1. CsZnTlF4 in I4mm, +3% uniaxial strain along [001]: optB88-vdW computed band gap 4.16 eV
2. Hg2SSe in P-4m2: B3PW91 computed band gap 0.37 eV
3. Al2BInNP3 in Cm: mTASK computed band gap 0.74 eV
4. Hf5S3Se5Te2 in P3m1: SOGGA computed band gap 0.00 eV
5. AlGaN2 in P4/mmm, ε_[100] = -1.5%, uniaxial: N12 computed band gap 1.43 eV
6. trititanium aluminide (Ti3Al) in P6_3/mmc: HSEsol computed band gap 0.00 eV [measured: band gap = 0 eV (metallic, no gap)]
7. AlLu2O6Y in R-3: OFR2 computed band gap 4.10 eV
8. Ba2BrCIN2 in Cm, at a pressure of 1.5 GPa: r²SCAN computed band gap 4.26 eV
9. calcium hexafluorotitanate (CaTiF6) in Fm-3m, ε_[110] = +1%, uniaxial: HSE computed band gap 7.06 eV
10. Cd3ZnO4 in P-43m, +1% biaxial strain in the (110) plane: HISS computed band gap 2.01 eV [measured: unstrained Cd3ZnO4 (alloy, Fm-3m): optical gap = 2.8 eV]
11. SnGeSeTe in P21/m, -1% uniaxial strain along [010]: DD-PBE0 (remark: doubtful: the step to a band edge, which was taken from another method's bands, may not hold here) computed band gap 0.51 eV
12. InGa5PSb5 in P3m1, on the lattice of InGa5PAs5: HSE computed band gap 0.00 eV